ordered Hf$_{0.5}$Ti$_{0.5}$O$_2$ (P2$_1$/m, no. 11) | r²SCAN (remark: without LO-TO splitting) | ω$_{max}$(Γ) 995 1/cm
hexagonal close-packed tin, under 4.5 GPa | LDA | D(E) averaged from about 0.2 eV below to about 0.2 eV above E$_F$ 0.494 states/eV per atom
MoSeTe (P-6m2), +1.5% biaxial strain in the (0001) plane | LDA | ΔE vs. the undeformed cell 5.950 meV/atom | mean in-plane normal stress in the tension-positive convention 2.798 GPa
NbSSe, two-dimensional (2D) nanosheet | GGA-PBEsol (remark: doubtful) | electron work function 5.88 eV
ordered Hf$_{0.5}$Ti$_{0.5}$Si$_{1.5}$Ge$_{0.5}$ (Cm, no. 8) | r²SCAN | lattice constant a 7.239 angstrom | unit cell dimension b 7.251 angstrom | c-axis lattice parameter 7.369 angstrom | density ρ 6.790 g/cm^3 | mean distance to the closest neighbouring atom 2.539 angstrom | ∠(a, c) of the conventional cell 104.2 degrees
Pb$_3$ZrTi$_2$O$_9$ (P4mm, no. 99), biaxially strained by -0.75% in the (001) plane | GGA-PBE | directional harmonic mean hole mass ⟨1/m$_h$*⟩⁻¹ 0.621 m_e | ΔE vs. the undeformed cell 0.407 meV/atom | mean in-plane normal stress in the tension-positive convention -0.818 GPa
Zn5S4Se (R3m), -0.75% uniaxial strain along [11-20] | Stillinger-Weber (force field) | ΔE vs. the undeformed cell 0.274 meV/atom | σ$_{uniaxial}$ (tensile > 0) -0.494 GPa
NbS$_2$ (niobium disulfide), two-dimensional (2D) nanosheet, same cell size and shape as NbSe$_2$ | PET-MAD-S 1.6 (machine-learned potential) | lowest zone-centre optic mode frequency (negative when imaginary) 207.4 1/cm
Hf$_2$Zr$_5$N$_7$ (C2/m, no. 12), biaxially strained by +2.4% in the (010) plane | GGA-PBE | volume 12.5 A^3/atom
SrCaF4 (P4/nmm) | PBE0 | calculated direct band gap 9.954 eV
cubic STO | MACE-MPA-0 (machine-learned potential) | longitudinal sound velocity v$_l$ (polycrystalline) 8.003 km/s | polycrystalline transverse sound velocity 4.668 km/s | θ$_D$ from elastic constants 668.4 K; vs observed: longitudinal speed of sound 8.03 km/s (perovskite structure, polycrystal), transverse speed of sound 4.77 km/s (perovskite, isotropic aggregate), Debye temperature 490 K
MgO (Fm-3m), +2.4% biaxial strain in the (001) plane, other dimensions held | PBE0@PBE | calculated E$_g$ 6.41 eV; vs observed: unstrained MgO (rocksalt, Fm-3m): band gap 7.77 eV (300 K)
CsCoHfO$_4$ (Imm2, no. 44) | PBE+U | lattice constant a 6.158 angstrom | unit cell dimension b 9.376 angstrom | c-axis lattice parameter 10.42 angstrom
Li$_2$La$_2$Ti$_3$O$_{10}$ (I4/mmm, no. 139), biaxially strained by +1.5% in the (110) plane | PET-OMat-S+D3(BJ) (machine-learned potential) | ΔE vs. the undeformed cell 3.454 meV/atom | mean in-plane normal stress in the tension-positive convention 3.183 GPa
ZnIn$_2$SiO$_6$ (P4/mmm, no. 123) | GGA-PBEsol | D(E) averaged from about 0.2 eV below to about 0.2 eV above E$_F$ 0.133 states/eV per atom
4H-SnS2 (P63mc) | HSE06@PBE | calculated E$_g$ 1.89 eV; vs observed: band gap 2.22 eV (4-layer polytype, optical absorption)
Zn3SSe2 (P3m1), +0.5% uniaxial strain along [1-100] | GW (G0W0 from PBE) | calculated E$_g$ 2.37 eV
ordered In$_{0.5}$Ga$_{2.5}$P$_2$ (R3m, no. 160) | LDA | D(E) averaged from about 0.2 eV below to about 0.2 eV above E$_F$ 0.065 states/eV per atom
NiCu$_3$As$_2$ (P$\bar{4}$m2, no. 115) | LDA | D(E) averaged from about 0.2 eV below to about 0.2 eV above E$_F$ 0.388 states/eV per atom
MgAu$_4$Sn (F$\bar{4}$3m, no. 216) | GGA-PBEsol | D(E) averaged from about 0.2 eV below to about 0.2 eV above E$_F$ 0.349 states/eV per atom
RuTiAl$_2$ (Fm$\bar{3}$m, no. 225), same cell size and shape as RuNiAl$_2$ | GGA-PBEsol | calculated E$_g$ 0.00 eV
TaMo (Cmmm, no. 65) | PET-OMAD-S (machine-learned potential) | volume 16.4 A^3/atom
ordered Sc$_{0.75}$In$_{0.25}$N (C2/m, no. 12), C2/m ordered phase, 46% dissimilar pairs | PBE0 | calculated E$_g$ 2.94 eV
Zr$_2$MnCoSe$_2$ (R3m, no. 160), biaxially strained by -3% in the (0001) plane | optB86b-vdW (remark: doubtful) | D(E) averaged from about 0.2 eV below to about 0.2 eV above E$_F$ 0.044 states/eV per atom